First-principles data

According to PBEsol, Co2TiCu2 in R-3m has a near-Fermi-level density of states (DOS, window half-width ≈ 0.2 eV) of 0.976 states/eV per atom, a spin polarization near the Fermi level of -6.13 % and a largest local spin magnetic moment μ_spin of 0.161 Bohr magnetons.

At the N12 level, MgTaIr2 in Fm-3m shows a near-Fermi-level density of states (DOS, window half-width ≈ 0.2 eV) of 0.904 states/eV per atom and an average band velocity magnitude at EF of 3.110 10⁵ m/s.

At the r2SCAN level, NbZn2 in I4/mmm shows a near-Fermi-level density of states (DOS, window half-width ≈ 0.2 eV) of 0.289 states/eV per atom and an average band velocity magnitude at EF of 7.104 10⁵ m/s.

According to r2SCAN, Y4BiSb3 in Cmmm (at 1 GPa) has a near-Fermi-level density of states (DOS, window half-width ≈ 0.2 eV) of 0.113 states/eV per atom.

According to HSE06, Co3Ni2AgIn2 in R3m (on the lattice of Pd3Ni2AgIn2) has a near-Fermi-level density of states (DOS, window half-width ≈ 0.2 eV) of 0.278 states/eV per atom, a spin polarization near the Fermi level of -15.18 % and a largest local spin magnetic moment μ_spin of 2.008 Bohr magnetons.

At the PBEsol+SOC level, CaMnIrGe2 in I-4m2 shows a near-Fermi-level density of states (DOS, window half-width ≈ 0.2 eV) of 0.352 states/eV per atom, a largest local spin magnetic moment μ_spin of 2.648 Bohr magnetons and a magnitude of the largest atomic orbital magnetic moment of 0.073 Bohr magnetons.

At the r2SCAN level, Mg4RhNi2Ag in R-3m shows a near-Fermi-level density of states (DOS, window half-width ≈ 0.2 eV) of 0.502 states/eV per atom.

According to PBEsol+SOC, La2PdAl in P4/mmm has a near-Fermi-level density of states (DOS, window half-width ≈ 0.2 eV) of 0.868 states/eV per atom.

According to PBEsol, Ta7Mo in R-3m (+2.4% uniaxial strain along [1-100]) has a near-Fermi-level density of states (DOS, window half-width ≈ 0.2 eV) of 1.165 states/eV per atom, a total energy per atom referenced to zero strain of 5.611 meV per atom and a uniaxial stress σ (positive in tension) of 4.401 GPa.

According to LDA (VWN), Ti3Al4 in I4/mmm has a near-Fermi-level density of states (DOS, window half-width ≈ 0.2 eV) of 0.802 states/eV per atom.

At the HSE06 level, anti-NiAs-type niobium mononitride (+1.12% shear strain between [0001] and [1-100]) shows a near-Fermi-level density of states (DOS, window half-width ≈ 0.2 eV) of 0.137 states/eV per atom, a total energy per atom referenced to zero strain of 0.972 meV per atom and a stress in shear of 2.651 GPa.

According to rev-vdW-DF2, B4N2PSb in Cm (-2% biaxial strain in the (100) plane) has a near-Fermi-level density of states (DOS, window half-width ≈ 0.2 eV) of 0.108 states/eV per atom and a ⟨σ∥⟩ (tension positive) of -7.745 GPa.

According to r2SCAN, Ta2W3Sn in Cmmm has a near-Fermi-level density of states (DOS, window half-width ≈ 0.2 eV) of 0.539 states/eV per atom.

At the PBEsol level, SnCd4SeTe4 in I4/mmm shows a near-Fermi-level density of states (DOS, window half-width ≈ 0.2 eV) of 0.273 states/eV per atom.

According to LDA, ZnV2Se4 in C2/m (+1.5% biaxial strain in the (001) plane, other dimensions held) has a near-Fermi-level density of states (DOS, window half-width ≈ 0.2 eV) of 0.546 states/eV per atom.

At the SOGGA level, Hf2TiTe6 in C2/m (-2% biaxial strain in the (100) plane) shows a near-Fermi-level density of states (DOS, window half-width ≈ 0.2 eV) of 0.357 states/eV per atom.

According to PBEsol, Fe2Pt2Ni3 in Cmmm (-0.5% uniaxial strain along [100]) has a near-Fermi-level density of states (DOS, window half-width ≈ 0.2 eV) of 1.147 states/eV per atom, a spin polarization near the Fermi level of -50.65 %, a largest local spin magnetic moment μ_spin of 2.612 Bohr magnetons, a total energy per atom referenced to zero strain of 0.325 meV per atom and a uniaxial stress σ (positive in tension) of -1.159 GPa.

According to MS-B86bl, Ag2SnP2 in P-3m1 has a near-Fermi-level density of states (DOS, window half-width ≈ 0.2 eV) of 0.393 states/eV per atom.

According to PBEsol, AuCu2Li in I-4m2 has a near-Fermi-level density of states (DOS, window half-width ≈ 0.2 eV) of 0.257 states/eV per atom, an average band velocity magnitude at EF of 9.843 10⁵ m/s, a shear modulus (VRH average) of 44.03 GPa, a Hill Young's modulus EH of 117.5 GPa, an elastic constant C11 of 155.8 GPa and an elastic constant C12 of 109.9 GPa.

According to PBEsol, CoPt6Sn in P4/mmm (+2% biaxial strain in the (001) plane, other dimensions held) has a near-Fermi-level density of states (DOS, window half-width ≈ 0.2 eV) of 1.166 states/eV per atom, a spin polarization near the Fermi level of -37.87 %, a largest local spin magnetic moment μ_spin of 2.214 Bohr magnetons, a mL (most magnetic element) of 0.054 Bohr magnetons, a total energy per atom referenced to zero strain of 18.62 meV per atom and a ⟨σ∥⟩ (tension positive) of 9.382 GPa.

According to WC, Zr2GeC MAX phase in P63/mmc has a near-Fermi-level density of states (DOS, window half-width ≈ 0.2 eV) of 0.376 states/eV per atom.

According to r2SCAN, Pt3Fe2Co in Pmm2 has a near-Fermi-level density of states (DOS, window half-width ≈ 0.2 eV) of 0.646 states/eV per atom, a spin polarization near the Fermi level of -58.50 % and a largest local spin magnetic moment μ_spin of 3.149 Bohr magnetons.

According to LDA, U2PN2 in P-3m1 has a near-Fermi-level density of states (DOS, window half-width ≈ 0.2 eV) of 1.819 states/eV per atom, a spin polarization near the Fermi level of 25.99 % and a largest local spin magnetic moment μ_spin of 0.459 Bohr magnetons. Experiment gives it an ordered moment of 1.7 μB (for U, 4 K, neutron diffraction).

At the PBEsol level, Ba2MnNbO6 in Fm-3m (remark: not the ground state) shows a near-Fermi-level density of states (DOS, window half-width ≈ 0.2 eV) of 0.230 states/eV per atom, a spin polarization near the Fermi level of 57.69 % and a largest local spin magnetic moment μ_spin of 3.519 Bohr magnetons.